DFT results

formula; symmetry; case; theory; remark; result; experiment
orthorhombic TiVO₄; Cmmm; -1% uniaxial deformation along [001]; PBEsol; -; net magnetization 0.17 Bohr magnetons per atom; -
trigonal GeWS₂Te₂; P3m1; -; LDA; -; V/N 21.2 Å³ per atom; -
In3Bi; Fm-3m; -; PBE; -; density of states N(E) averaged over approximately EF ± 0.2 eV 0.530 states/eV per atom; -
monoclinic MoP₂; C2/m; -1.5% (001) biaxial strain; PET-OMAD-S (machine-learned potential); -; V/N 14.0 Å³ per atom; -
zinc-blende BP; -; -; LDA; -; V/N 11.3 Å³ per atom; volume 11.68 Å³/atom (diffraction)
B1 InN; -; -; LDA; -; elastic Debye temperature θD 507.2 K; InN (wurtzite, P63mc): Debye temperature 660 K (calorimetric, calorimetry)
tetragonal HfNbCr₂Mo₄; P4/mmm; -; r2SCAN; -; "mass density 10.29 g/cm^3; average nearest-neighbor distance ⟨dNN⟩ 2.702 Å; a-axis length 4.423 Å; lattice constant c 6.264 Å; average distance from the Cr site to its 8 nearest neighbors 2.710 Å"; -
rhombohedral Hf₂Ti₂C₃N; R3m; -; PBE; -; formation enthalpy -1.15 eV/atom; -
rhombohedral Sn₂ZrTiO₆; R3m; -; PBE0; -; computed direct gap Eg,dir 3.995 eV; -
Y3In2Al2GaN8; Cm; +2.4% uniaxial strain along [100]; PBE0+D3(BJ); -; computed band gap Eg 2.91 eV; -
trigonal In₂Ga₂Se₃Te; P3m1; -; PBE+D4; -; electron effective mass 0.09 m₀; -
cubic VNiSi; F4̄3m; -; LAK; -; net magnetization 0.33 Bohr magnetons per atom; -
orthorhombic Nb₂AsP; Imm2; +0.75% uniaxial deformation along [001]; PBEsol; -; "longest As–neighbour distance in the first coordination sphere 2.608 Å; strain averaged over the two transverse directions -0.200 %"; -
monoclinic Sc₃BN₄; P2₁/m; -; PBEsol; -; hole effective mass (harmonic mean over directions) 0.756 m₀; -
SnGe; F-43m; +3% biaxial strain in the (001) plane, other dimensions held; GFN1-xTB (tight binding); without LO-TO splitting; top zone-centre optical mode 209 cm^-1; -
tetragonal NaCuSe; P4/nmm; uniaxially strained by +2.4% along [110], zero transverse strain; PBEsol; -; strain energy 1.511 meV atom⁻¹; -
MoSiC2; P63mc; +2% biaxial strain in the (10-10) plane; PET-OMat-S (machine-learned potential); -; "strain energy 10.59 meV atom⁻¹; mean in-plane stress (negative in compression) 7.409 GPa"; -
In3GaS6; R3; -1.5% biaxial strain in the (0001) plane; PBEsol; -; V/N 20.5 Å³ per atom; -
monoclinic RuCo₂NiSi₈; Cm; at p = 8 GPa; GFN1-xTB (tight binding); -; V/N 13.9 Å³ per atom; -
trigonal KTlSnF₆; P3m1; -; AM05; -; V/N 17.0 Å³ per atom; -
trigonal ZrSn₃S₄Se₄; P3m1; -; PET-MAD-S 1.6+D3(BJ) (machine-learned potential); -; V/N 24.4 Å³ per atom; -
rhombohedral Ga₅As₃Sb₂; R3m; -0.5% (0001) biaxial strain; PBE; -; "strain energy 0.574 meV atom⁻¹; mean in-plane stress (negative in compression) -0.613 GPa"; -
trigonal CoNiCu; P3m1; -2.4% uniaxial deformation along [112̄0]; PBE; -; V/N 11.1 Å³ per atom; -
rhombohedral GaAlNSb; R3m; -; rev-vdW-DF2; -; formation enthalpy -0.16 eV/atom; -